Calculated properties

Compound & Symmetry & System & Functional & Remark & Result & experiment \\
\hline
Li$_{2}$CdSiTe$_{4}$ & I$\bar{4}$ & +4.5% shear strain between [100] and [001] & HSE06 & doubtful: it includes the strain energy of another functional's geometry & energy relative to the unstrained cell 3.411 meV/atom & - \\
BaSc$_{2}$SnO$_{6}$ & R32 & at 8 GPa & LDA & - & calculated band gap 1.21 eV & - \\
Ba$_{2}$SiMnS$_{6}$ & P$\bar{3}$m1 & - & PBEsol & - & net moment 0.30 μB per atom & - \\
Ti$_{4}$Hf$_{4}$CN$_{7}$ & Amm2 & at 5 GPa & PBEsol & - & volume 10.4 Å³ per atom & - \\
ScNbO$_{4}$ & P$\bar{4}$m2 & - & WC & - & hole mass (harmonic mean over directions) 1.253 m_e & - \\
BN & Fmm2 & +1.5% biaxial strain in the (010) plane & r2SCAN+rVV10 & without LO-TO splitting & top optical phonon 1282 cm⁻¹ & unstrained BN (hexagonal, AA' stacking, P63/mmc): highest zone-centre phonon 1367 cm⁻¹ (infrared spectroscopy) \\
Ni$_{4}$AgCuSn$_{2}$ & P4/mmm & - & WC & - & density of states within about 0.2 eV of the Fermi level 0.599 states/eV per atom & - \\
ordered Sc$_{0.75}$Al$_{0.25}$N & C2/m & +6.75% shear strain between [100] and [010] & MACE-MPA-0 (machine-learned potential) & - & energy relative to the unstrained cell 19.24 meV/atom; shear stress 8.534 GPa & - \\
Li$_{2}$InPb & P6$_{3}$/mmc & - & PET-OMat-S (machine-learned potential) & without LO-TO splitting & top optical phonon 320 cm⁻¹ & - \\
Sc$_{2}$GaAl$_{2}$N$_{5}$ & R3m & on the lattice of In2GaAl2N5 & LDA & - & mean electron mass 1.28 electron masses & - \\
AlNO$_{4}$ & P3$_{1}$21 & +3% shear strain between [0001] and [1-100] & PBE0@PBE & - & calculated smallest direct gap 8.748 eV & - \\
Li2TaSbO6 & R-3 & - & PBEsol & - & energy of formation -2.28 eV per atom & - \\
Ag2CuSn & Pm & +0.8% uniaxial strain along [010] & PBE & - & density of states within about 0.4 eV of the Fermi level 0.258 states/eV per atom; energy relative to the unstrained cell 0.247 meV/atom; uniaxial stress, positive in tension 0.505 GPa & - \\
ordered Hf$_{0.5}$Ti$_{0.5}$S$_{2}$ & P$\bar{3}$m1 & +1% biaxial strain in the (0001) plane & r2SCAN+D3(BJ) & - & volume 21.0 Å³ per atom & - \\
Li$_{7}$Pb$_{2}$ & Cmmm & - & r2SCAN+SOC & - & volume 18.4 Å³ per atom & Li7Pb2 (P-3m1): volume 18.66 Å³/atom (diffraction) \\
Ba$_{2}$PbWO$_{6}$ & I4/m & - & r²SCAN & - & mean electron mass 0.70 electron masses & - \\
TiFeCoPt & P4mm & +3% uniaxial strain along [110] & PBE & - & net moment 0.85 μB per atom & - \\
Bi$_{2}$S$_{3}$ & - & freestanding sheet, +3% uniaxial strain along a shortest lattice vector & HSE06@PBE & - & calculated smallest direct gap 1.984 eV & - \\
In$_{5}$PAs$_{2}$Sb$_{2}$ & R3m & -1.5% biaxial strain in the (0001) plane & PET-OMat-S (machine-learned potential) & - & volume 31.1 Å³ per atom & - \\
rock-salt SiC & Fm-3m & - & PBE & - & energy of formation 0.51 eV per atom & SiC (phase not stated): formation enthalpy -65.3 kJ/mol (298 K, marked uncertain) \\
Y$_{2}$CdSe$_{4}$ & Fd$\bar{3}$m & at 1.5 GPa & PBEsol & - & density 5.258 g/cm³; mean distance to the nearest neighbour 2.673 Å; shortest distance from Cd to another atom 2.617 Å & - \\
cubic CrN & - & - & PBEsol & not the ground state & net moment 0.97 μB per atom & - \\
HfFe$_{2}$ & Fd$\bar{3}$m & - & PBEsol & - & density 11.87 g/cm³; mean distance to the nearest neighbour 2.570 Å; lattice constant a 6.874 Å; mean distance from the Hf site to its 16 nearest neighbours 2.882 Å & a = 7.028 Å (C15, 298 K) \\
ordered PbS$_{0.5}$Se$_{0.5}$ & Pmm2 & - & revPBE & - & volume 30.1 Å³ per atom & - \\